Calculated properties

crystal; space group; system; measured; theory; remark; calculated band gap [eV]
manganese aluminum germanide; Imm2; -; MnAlGe (P4/nmm): band gap 0 eV (metallic, no gap); hybrid DFT (HSE06); -; 0.00
Ba5Sb2O2; Ima2; -; -; DFT (r2SCAN); -; 1.39
In7GaAs8; F-43m; -; -; hybrid DFT (HSE06); -; 0.43
BiAsSe3; Pnma; -; -; hybrid DFT (HSE06); -; 1.46
Na5Sn2; R-3m; -; -; DFT (r2SCAN); -; 0.00
ScCu4Sn; F-43m; -; -; DFT (r2SCAN); -; 0.00
Sc4HfN4; I4/m; -; -; DFT-LDA; -; 0.00
CsCdAuS2; Cmme; -; CsCdAuS2 (phase not stated): band gap 3.0 eV; evGW0; -; 3.83
CaCd7O8; P-6m2; -; -; hybrid DFT (HSE06); -; 1.33
ScAlCO; R-3m; -; -; an optimally tuned hybrid; -; 1.18
Y27NiB53; P-6m2; -; -; DFT (r2SCAN); -; 0.00
LiIrO3; R3c; -; -; DFT (r2SCAN); -; 0.00
Ge4(CO3)Cl6·H2O; P21/m; -; -; hybrid DFT (HSE06); -; 4.29
InSbSe3; Pnma; -; band gap 0.92 eV (optical measurement); DD-r2SCANH with spin-orbit coupling; -; 1.62
TbCu2Ga3; P6/mmm; -; -; DFT (r2SCAN); 4f levels left out; 0.00
CdBeS2; Pna21; start: r²SCAN; -; GW (G0W0@r2SCAN); -; 4.03